{"compound": "RuLaBa2O6", "space_group": "No. 2", "system": "-1% uniaxial strain along [100]", "method": "WC", "total magnetic moment per atom [μB per atom]": 0.30}
{"compound": "Ag2Sn2C3", "space_group": "R3m", "method": "PBE+D2", "N(E) within ~0.2 eV of E_F [states/eV per atom]": 0.247}
{"compound": "NiCoRu2Si8", "space_group": "No. 99", "method": "PBEsol", "remark": "doubtful: it includes the strain energy of another functional's geometry", "formation energy [eV/atom]": -0.40}
{"compound": "CrSi2", "space_group": "P6422", "method": "PET-OMat-S (machine-learned potential)", "C44 [GPa]": 134.7, "Voigt-Reuss-Hill Poisson ratio ν_VRH": 0.218, "polycrystalline longitudinal sound velocity [km/s]": 8.695, "transverse wave speed c_T in a polycrystalline solid [km/s]": 5.222, "Debye temperature from elastic constants [K]": 753.8, "measured": "C44 149.1 GPa (single crystal), Poisson's ratio 0.18, Debye temperature 793 K (single crystal, from elastic constants, from the single-crystal elastic constants of Nakamura)"}
{"compound": "ReSSe", "system": "sheet", "method": "PBE", "remark": "without LO-TO splitting", "highest Γ-point phonon frequency [1/cm]": 392}
{"compound": "NbP", "space_group": "No. 194", "system": "started as NiAs type", "method": "PBE", "transverse wave speed c_T in a polycrystalline solid [km/s]": 4.102, "Debye temperature from elastic constants [K]": 537.9}
{"compound": "In2GaAlS6", "space_group": "R3", "method": "HSE06@PBE", "theoretical band gap [eV]": 1.94}
{"compound": "ordered AlP0.5As0.5", "space_group": "No. 160", "method": "PBEsol", "average electron effective mass [mₑ]": 0.31}
{"compound": "WSeO6", "space_group": "No. 99", "system": "on the lattice of WMoO6", "method": "PBEsol", "average distance from the Se site to its 5 nearest neighbors [angstrom]": 1.814}
{"compound": "CSi3", "space_group": "No. 5", "method": "r²SCAN+rVV10", "N(E) within ~0.2 eV of E_F [states/eV per atom]": 0.239}
{"compound": "2H-GaAs", "system": "+4.5% shear strain between [11-20] and [1-100]", "method": "bond-order (force field)", "energy difference ΔE with respect to the unstrained lattice [meV atom⁻¹]": 5.889, "shear stress component [GPa]": 1.841}
{"compound": "ordered Cd0.2Zn0.8S", "space_group": "No. 156", "system": "+2% biaxial strain in the (0001) plane, other dimensions held", "method": "mBJ", "average electron effective mass [mₑ]": 0.37}
{"compound": "MgAl2CGe", "space_group": "P3m1", "system": "at 3 GPa", "method": "PET-OMat-S (machine-learned potential)", "cell volume per atom [Å³/atom]": 15.1}
{"compound": "HgCdSbCl", "space_group": "No. 156", "method": "MACE-MPA-0 (machine-learned potential)", "formation energy [eV/atom]": -0.27}
{"compound": "CuRuLa2Sb4", "space_group": "No. 115", "system": "+1% biaxial strain in the (100) plane", "method": "PBE", "total magnetic moment per atom [μB per atom]": 0.04}
{"compound": "ordered W0.5Mo0.5S2", "system": "two-dimensional structure, -0.5% biaxial strain in its plane", "method": "LDA", "energy difference ΔE with respect to the unstrained lattice [meV atom⁻¹]": 0.923, "mean in-plane stress (σ_xx + σ_yy)/2 (negative in compression) [N/m]": -0.947}